crystal  symmetry  system  theory  result  measured
rocksalt hafnium carbide  -  vanadium-for-Hf substitution, on 1 of 16 sublattice sites  PET-MAD-S 1.6 (machine-learned potential)  substitution energy 1.69 eV  -
SnMgNa2  P6_3/mmc  (10-10)-oriented surface, 8.7 Å thick film  DFT-PBE  surface energy 0.68 J/m²  -
orthorhombic tridymite (silica)  C222_1  (110)-oriented surface, 8.8 Å thick film  DFT-PBEsol  computed band gap 2.54 eV  bulk SiO2 (quartz, P3121): band gap = 9.0 eV (approximate)
Al2O3 (alumina)  R3m  -  DFT (LDA)  computed widest gap near the Fermi level 4.108 eV; computed gap between filled and empty levels 4.108 eV  Al2O3 (R-3c): band gap = 8.8 eV
MoTiN2  P-3m1  (10-10)-oriented surface, 7.4 Å thick film  DFT-PBEsol  mean distance to the nearest neighbour 2.068 Å; distance between the film's outermost nuclei 6.124 Å; shortest distance between two atoms 1.982 Å  -
dhcp aluminum  -  (0001)-oriented surface, 4.6 Å thick film  DFT-PBE  density of states within about 0.2 eV of the Fermi level 0.598 states/eV per atom  -
VF2  P42/mnm  -  DFT-PBE  lattice constant a 4.829 Å; lattice constant c 3.286 Å; density 3.854 g/cm³; mean distance to the nearest neighbour 2.093 Å; shortest distance between two atoms 2.093 Å  a = 4.8, c = 3.24 Å (rutile, X-ray diffraction), density = 3.96 g/cm³ (293 K)
Zr2HfN3  P-3m1  -  DFT-PBEsol  formation energy -1.95 eV per atom  -